PBE+D4 predicts that SrAl₂Ag [P4/mmm] has a N(E) within ~0.2 eV of EF of 0.317 states/eV per atom.

DFT-PBE predicts that Nb₄AlC₃ MAX phase (+1.2% shear strain between [1-100] and [11-20]) has a N(E) within ~0.4 eV of EF of 0.298 states/eV per atom, an energy difference ΔE with respect to the unstrained lattice of 0.916 meV per atom and a shear stress component of 1.843 GPa.

DFT-PBEsol predicts that YGaAl2O6 [R3] (on the lattice of ScGaAl2O6) has an average nearest-neighbor distance of 1.905 angstrom and a mean distance d_avg of the 6 nearest atoms from the Y site of 2.262 angstrom.

PBE+D3(BJ) predicts that CsH2AsO4 [P21] has a V/N of 16.5 A^3/atom. In the lab, CsH2AsO4 (Fdd2) shows a volume of 15.72 Å³/atom (diffraction).

SCAN gives In₂GeSiO₇ [Cm] (+3% biaxial strain in the (001) plane, other dimensions held) (remark: doubtful) a directional harmonic mean hole mass ⟨1/mh*⟩⁻¹ of 1.773 m0.

DFT-PBEsol predicts that LiLaGeP₂ [Pmmm] has a V/N of 18.8 A^3/atom.

DFT-PBE predicts that SrC₂-II (remark: without LO-TO splitting) has a highest phonon wavenumber at q = 0 (without LO–TO splitting) of 1867 cm-1. As measured, SrC2 (I4/mmm) has a highest zone-centre phonon of 1850 cm⁻¹ (powder).

DFT-PBE gives a two-dimensional structure of Bi₂SSeTe an a-axis length of 4.234 angstrom, an average nearest-neighbor distance of 2.918 angstrom and an out-of-plane distance between the outermost atoms of 7.180 angstrom.

SevenNet-0 (machine-learned potential) predicts that Cs4TiGeCl12 [R-3m] has an elastic constant C44 of 2.36 GPa, a ν (Hill average) of 0.369, a polycrystalline P-wave velocity of 2.052 km/s, a polycrystalline shear wave velocity of 0.935 km/s and a θD from the mean sound velocity of 97.69 K.

MACE-MPA-0 (machine-learned potential) predicts that ordered Cu₄Zn₀.₅Cd₀.₅O₅ [R-3m] has a lowest zone-center optical phonon frequency (negative if imaginary) of -178.6 cm-1.

PW91 predicts that ZnTe [F-43m] has a calculated Eg (direct) of 1.030 eV. In the lab, it shows a band gap of 2.25 eV (zinc blende).

DFT (r2SCAN) gives Al₃As₂Sb [P3m1] a calculated Eg (direct) of 1.212 eV.

vdW-DF-C09 predicts that BN [P63/mmc] has an electron band mass of 0.54 m0.

GW (G0W0 from PBE) predicts that layered hexagonal AlN (+1.5% biaxial strain in the (10-10) plane, other dimensions held) has a calculated band gap Eg of 4.44 eV. When unstrained AlN (adamantine, P63mc) is measured, the band gap is 6.2 eV (300 K).

PET-OMAD-S (machine-learned potential) gives cotunnite-type MgH₂ an enthalpy of formation of -0.15 eV atom⁻¹. Experimentally, MgH2 (P42/mnm) has a formation enthalpy of -74 kJ/mol (298 K).

r²SCAN+rVV10 gives B₃PAsSb [Imm2] (remark: doubtful: it includes the strain energy of another functional's geometry) an enthalpy of formation of 0.01 eV atom⁻¹.

DFT (r2SCAN) predicts that LiIn [Pm-3m] (remark: doubtful) has a N(E) within ~0.2 eV of EF of 0.284 states/eV per atom and an avg. Fermi velocity vF of 12.86 10⁵ m/s.

DFT-PBEsol gives high-temperature V₃O₅ [C2/c] (-3% biaxial strain in the (001) plane, other dimensions held) an average nearest-neighbor distance of 1.877 angstrom, a minimum first-shell coordination distance d_min of O of 1.817 angstrom and a longest O bond length in the first coordination shell of 2.074 angstrom.

WC predicts that a sheet of SrGeO2 (remark: doubtful: the pseudopotential, basis or grid may have caused an error) has an electron band mass of 2.62 m0.

vdW-DF2 predicts that ordered In₀.₂Al₀.₈Sb [R3m] (at 3 GPa) has a directional harmonic mean hole mass ⟨1/mh*⟩⁻¹ of 0.189 m0.

PBE0 gives ScBN₂ [Pna2₁] (at 5 GPa) a calculated band gap Eg of 3.85 eV.

PBE+U predicts that TlCrSe₂O₈ [C2/m] has a V/N of 16.4 A^3/atom.

PBE0@PBE predicts that a two-dimensional structure of PbZnTe₂ (-0.5% biaxial strain in its plane) has a calculated Eg (direct) of 2.652 eV.

SevenNet-l3i5 (machine-learned potential) predicts that Ag₄AlVO₆ [F222] has a compression modulus of 93 GPa.